DFT results

Compound & Symmetry & Case & Functional & Remark & Result & experimental value \\
\hline
lithium indium oxide LiInO2 & No. 166 & - & v2-sregTM & doubtful & directional harmonic mean hole mass ⟨1/m_h*⟩⁻¹ 1.153 m_e & - \\
niobium tantalum carbide Nb2TaC3 & No. 71 & - & DFT (PBEsol) & - & mean atomic volume 11 Å³/atom & - \\
Nb3Ir & Pm-3n & - & DFT (PBEsol) & - & computed E_gap 0.0 eV & band gap = 0 eV (A15, a metal, no gap) \\
h-BN & - & sheared by +3% between the [1-100] and [0001] axes & hybrid DFT (HSE06) & - & computed E_gap 5.5 eV & unstrained BN (hexagonal, P63/mmc): band gap = 5.97 eV (single crystal) \\
potassium strontium mercury arsenide KSrHgAs & No. 216 & using the KSrHgSb cell parameters & hybrid DFT (HSE06) & - & computed E_gap 1.2 eV & - \\
Y2SiC2N6 & C2/m & - & DFT (r2SCAN) & - & mean clamped-ion dielectric constant 4.613; polarization-averaged long-wavelength refractive index 2.148 & - \\
chalcopyrite ZnSnAs2 & - & uniaxial ε_[001] = -2.4%, ε_⊥ = 0 & evGW0@r2SCAN & - & computed E_gap 0.7 eV & unstrained ZnSnAs2 (I-42d): band gap = 0.59 eV (single crystal) \\
In2SnS & I-42d & -0.75% biaxial strain in the (001) plane & PET-OMat-S (machine-learned potential) & - & strain energy 0.503 meV per atom; average in-plane normal stress (+ tensile, − compressive) -0.338 GPa & - \\
lanthanum rhodium carbide LaRhC2 & No. 38 & - & r2SCAN+D3(BJ)+SOC & - & computed E_gap 0.0 eV & - \\
CsTlCaBrI3 & No. 44 & - & hybrid DFT (HSE06) & - & mean atomic volume 46 Å³/atom & - \\
lithium ruthenium fluoride LiRuF6 & No. 149 & +3% equibiaxial strain in (11-20), other strain components zero & DFT (r2SCAN) & - & largest local spin magnetic moment μ_spin 1.837 Bohr magnetons; strain energy 4.911 meV per atom; average in-plane normal stress (+ tensile, − compressive) 2.027 GPa & - \\
rubidium sodium indium iodide Rb2NaInI4 & No. 10 & +0.75% isotropic strain within the (100) plane & DFT (r2SCAN) & - & lowest Γ-point phonon frequency excluding acoustic modes (imaginary reported as negative) 23.02 cm-1; mean clamped-ion dielectric constant 3.388; polarization-averaged long-wavelength refractive index 1.841 & - \\